DFT results

HSEsol run on Hg2Zn2S3Se in P3m1 finished: calculated widest gap near the Fermi level = 0.530 eV, calculated gap between filled and empty levels = 0.530 eV
HSE06 run on geikielite (MgTiO₃) finished: calculated widest gap near the Fermi level = 5.240 eV, calculated gap between filled and empty levels = 5.240 eV; vs experimental value: band gap 3.7 eV (298 K)
HSE06@PBE run on monoclinic YNbO₄ finished: calculated widest gap near the Fermi level = 5.639 eV, calculated gap between filled and empty levels = 5.639 eV; vs experimental value: band gap 4.55 eV (monoclinic fergusonite, powder, UV-vis diffuse reflectance)
PBEsol run on Sc₆InN₇ in No. 12, neutral antisite In on the Sc sublattice (site 3 of 3), 28-atom simulation cell finished: calculated widest gap near the Fermi level = 0.677 eV, calculated gap between filled and empty levels = 0.677 eV
PBE run on YSc₃In₃N₇ in No. 160 finished: calculated widest gap near the Fermi level = 0.805 eV, calculated gap between filled and empty levels = 0.805 eV
PBE+D3(BJ) run on InGa₂Al₃P₆ in No. 8 finished: calculated widest gap near the Fermi level = 1.493 eV, calculated gap between filled and empty levels = 1.493 eV
PBE+D3(BJ) run on In₂Ga₂SSe₃ in No. 156 finished: calculated widest gap near the Fermi level = 0.541 eV, calculated gap between filled and empty levels = 0.541 eV
HSE06 run on SnSiC₂ in No. 156, neutral vacancy on the Si sublattice (site 1 of 3), 36-atom simulation cell (remark: doubtful: the moment doesn't fit the electron count, so bands are partly filled on this k-mesh) finished: calculated widest gap near the Fermi level = 0.308 eV, calculated gap between filled and empty levels = 0.000 eV, net spin moment of the cell = 2.412 μB, largest spin moment on one atom = 0.387 μB
PBEsol run on GaAl₃O₆ in No. 146, Ge on the Ga site, 1 of 4 replaced finished: calculated widest gap near the Fermi level = 2.981 eV, calculated gap between filled and empty levels = 0.028 eV; vs experimental value: GaAl3O6 (alloy, R-3c): band gap 7.88 eV (film, XPS energy-loss onset)
PBE run on beta-Si₃N₄, C on the N site (site 2 of 2), 1 of 16 replaced finished: calculated widest gap near the Fermi level = 2.995 eV, calculated gap between filled and empty levels = 0.545 eV; vs experimental value: undoped Si3N4 (amorphous): band gap 5.0 eV (stoichiometric)
HSE06@PBE run on CsCdBr3 in P63/mmc, Au substituting for Cd, 1 in 6 finished: calculated widest gap near the Fermi level = 1.652 eV, calculated gap between filled and empty levels = 1.335 eV, net spin moment of the cell = 1 μB, largest spin moment on one atom = 0.355 μB; vs experimental value: undoped CsCdBr3 (P63/mmc): optical gap 4.1 eV (experimental value quoted from earlier work)
PBE run on chalcopyrite MgSiAs₂, neutral Li in an interstitial position, 32-atom simulation cell finished: calculated widest gap near the Fermi level = 1.128 eV, calculated gap between filled and empty levels = 0.000 eV; vs experimental value: undoped MgSiAs2 (I-42d): band gap 1.83 eV
HSE06@PBE run on GaAl5N6 in Cm, neutral Ga-on-Al antisite (site 3 of 5), 36-atom cell finished: calculated widest gap near the Fermi level = 4.805 eV, calculated gap between filled and empty levels = 4.805 eV
PBEsol run on SrCaF₄ in No. 166, Ag on the Ca site, in-plane biaxial strain of -1.5%, (0001) orientation (pseudocubic {111}), 1-in-4 substitution finished: calculated widest gap near the Fermi level = 4.697 eV, calculated gap between filled and empty levels = 0.518 eV
WC run on AuCrS2 in R-3m finished: calculated widest gap near the Fermi level = 0.517 eV, calculated gap between filled and empty levels = 0.517 eV
PBEsol run on chalcopyrite AgGaS₂, Cd on the Ag site, x_Cd = 25% finished: calculated widest gap near the Fermi level = 0.551 eV; vs experimental value: undoped AgGaS2 (I-42d): band gap 2.7 eV
PBEsol run on Cs₂AgBiF₆ in No. 225, In on the Ag site, 1 of 4 replaced finished: calculated widest gap near the Fermi level = 1.836 eV, calculated gap between filled and empty levels = 1.836 eV
HSE06@PBE run on ZrO₂ in No. 137, Bi on the Zr site, 1 of 8 replaced finished: calculated widest gap near the Fermi level = 3.929 eV, calculated gap between filled and empty levels = 0.912 eV, net spin moment of the cell = 1 μB, largest spin moment on one atom = 0.160 μB; vs experimental value: undoped ZrO2 (tetragonal, P42/nmc): band gap 5.8 eV
PBE run on Na₂GeO₃ in No. 8, Ga on the Ge site, 1 of 6 replaced finished: calculated widest gap near the Fermi level = 3.012 eV, calculated gap between filled and empty levels = 0.000 eV
PW91 run on In2Al3As5 in Cm, Se substituting for As (site 2 of 3), 1 in 15 finished: calculated widest gap near the Fermi level = 0.763 eV, calculated gap between filled and empty levels = 0.000 eV
HSE06 run on GaAl2N3 in Cmc21 finished: calculated widest gap near the Fermi level = 4.620 eV, calculated gap between filled and empty levels = 4.620 eV; vs experimental value: GaAl2N3 (alloy, P63mc): band gap 4.87 eV (film, optical transmittance and reflectance)
LAK run on Mg3S2Se in P3m1, As substituting for S (site 2 of 2), 1 in 8 finished: calculated widest gap near the Fermi level = 2.822 eV, calculated gap between filled and empty levels = 0.000 eV
HSE06 run on Zn₂InAl₃O₈ in No. 8, Cu on the Zn site (site 2 of 2), 1 of 4 replaced (remark: doubtful) finished: calculated widest gap near the Fermi level = 2.567 eV
HSE06@PBE run on rutile-type SiO₂, N on the O site, 1 of 16 replaced finished: calculated widest gap near the Fermi level = 4.486 eV, calculated gap between filled and empty levels = 2.796 eV, net spin moment of the cell = 1 μB, largest spin moment on one atom = 0.288 μB; vs experimental value: undoped SiO2 (P42/mnm): optical gap 8.75 eV (single crystal, 290 K, optical absorption threshold)